Calculated properties

We ran r2SCAN meta-GGA on PdAgCsCl6 [F-43m] and found that its formation energy from the elements is -1.0 eV per atom.
We ran r2SCAN meta-GGA on W3SiP2 [P-62m] and found that its formation energy from the elements is -0.3 eV per atom.
We ran r2SCAN meta-GGA on V4Cs2O11 [Pmm2] and found that its formation energy from the elements is -2.5 eV per atom.
We ran r2SCAN+rVV10 on InSbSe [P3m1] and found that its formation energy from the elements is -0.4 eV per atom.
We ran r2SCAN meta-GGA on Na2RbHF2 [I-4m2] and found that its formation energy from the elements is -2.0 eV per atom.
We ran r2SCAN meta-GGA on WTa2H2 [Imm2] and found that its formation energy from the elements is -0.1 eV per atom.
When Ga2Na [P6/mmm] is calculated with r2SCAN meta-GGA, the formation energy from the elements is -0.2 eV per atom.
We ran r2SCAN+rVV10 on Th2AsO5F [P-1] and found that its formation energy from the elements is -3.4 eV per atom.
We ran r2SCAN+rVV10 on Ag2CsPS4 [Ama2] and found that its formation energy from the elements is -0.6 eV per atom.
We ran r2SCAN meta-GGA on Sr2OCN2 [R-3m] and found that its formation energy from the elements is -1.6 eV per atom.
When ZnPt4MgLi2 [P-6m2] is calculated with r2SCAN meta-GGA, the formation energy from the elements is -0.5 eV per atom.
When BiYTe [P4/nmm] is calculated with DFT (PBEsol), the formation energy from the elements is -1.1 eV per atom.
We ran r2SCAN meta-GGA on CuDy2P2 [P63/mmc] and found that its formation energy from the elements is -1.5 eV per atom.
We ran DFT (PBEsol) on SrBrCl [P4/nmm] and found that its formation energy from the elements is -2.3 eV per atom.
We ran r2SCAN+rVV10 on CaAs [P63/mmc] and found that its formation energy from the elements is -1.3 eV per atom.
When sodium metaaluminate [Fd-3m] is calculated with r2SCAN meta-GGA, the formation energy from the elements is -2.5 eV per atom. Experiment gives NaAlO2 (Pna21) a formation enthalpy of -1130 kJ/mol (298 K, thermochemical tables).